Calculations on Ba1 Nb4 O15 Pb2 Sr2 (P3m1, No. 156) with PBEsol yield an atomic volume of 13.5 Å³/atom.

Calculations on Br5 Cl1 Cs2 Ti1 (I4mm, No. 107) with PET-OMat-S+D3(BJ) (machine-learned potential) yield an atomic volume of 33.6 Å³/atom.

Calculations on Al5 N1 P4 (I4̄, No. 82) with GFN1-xTB (tight binding) yield an atomic volume of 19.4 Å³/atom.

In experiments on SnNb2O6 (C2/c), the volume is 12.87 Å³/atom (diffraction). With r²SCAN, we obtain for foordite (SnNb₂O₆) an atomic volume of 13.0 Å³/atom.

With PBEsol, we obtain for Bi2 Ca3 Pd4 (C2/m, No. 12) an atomic volume of 23.0 Å³/atom.

Calculations on HfNb2Pd15Si3 (Cmmm) with PET-OMAD-S (machine-learned potential) yield an atomic volume of 15.1 Å³/atom.

Calculations on In4 Sc5 Zr1 (P4/mmm, No. 123) with SevenNet-l3i5 (machine-learned potential) (remark: doubtful: it relaxed to a cell whose proportions differ from the given one's by over 8%) yield an atomic volume of 23.2 Å³/atom.

Experiment gives BaPtGe3 (I4mm) a volume of 21.31 Å³/atom (293 K, diffraction). Calculations on BaPtGe3 (Fmm2) with MACE-MPA-0 (machine-learned potential) yield an atomic volume of 22.2 Å³/atom.

As measured, As1 K1 (P212121) has a volume of 31.13 Å³/atom (293 K, diffraction). Calculations on As1 K1 (P2₁2₁2₁, No. 19) with HSE06 yield an atomic volume of 31.8 Å³/atom.

Calculations on Cs2 I6 Th1 (P3̄m1, No. 164) with r2SCAN+D4 yield an atomic volume of 48.1 Å³/atom.

Calculations on TaMo6 (R-3m) with r²SCAN yield an atomic volume of 16.0 Å³/atom.

With PBEsol, we obtain for Ge4 Pd1 Pt2 (P2/m, No. 10) an atomic volume of 17.4 Å³/atom.

Calculations on As1 Bi3 Mg4 Rb4 (I4mm, No. 107) with PET-OMat-S (machine-learned potential) yield an atomic volume of 35.5 Å³/atom.

With vdW-DF, we obtain for F3 In1 K1 (R3̄, No. 148) an atomic volume of 20.2 Å³/atom.

With r²SCAN, we obtain for Mo3 Si2 V3 (R32, No. 155) an atomic volume of 13.6 Å³/atom.

Calculations on InAl2N3 (Cc) with HSE06 yield an atomic volume of 11.8 Å³/atom.

With PBEsol, we obtain for Au4 Hf3 In2 Zr1 (Amm2, No. 38) an atomic volume of 19.6 Å³/atom.

With PBEsol, we obtain for rock-salt GdP an atomic volume of 22.6 Å³/atom.

Calculations on F18 Li6 Si2 Sn1 (P3, No. 143) with SevenNet-l3i5+D3(BJ) (machine-learned potential) yield an atomic volume of 10.5 Å³/atom.

Calculations on Ge1 La3 S2 (P3̄m1, No. 164) with PBEsol yield an atomic volume of 26.3 Å³/atom.

Calculations on Ti1 V5 W6 (Immm, No. 71) with PBEsol yield an atomic volume of 14.4 Å³/atom.

Calculations on Co1 Pd1 Sb4 (P2₁/c, No. 14) with HSE06 yield an atomic volume of 21.2 Å³/atom.

Calculations on Co1 Mo1 Si1 (Pnma, No. 62) with PBEsol yield an atomic volume of 12.3 Å³/atom.

With PET-OMat-S (machine-learned potential), we obtain for Lu2Cu2SrPbSe6 (Amm2) an atomic volume of 23.9 Å³/atom.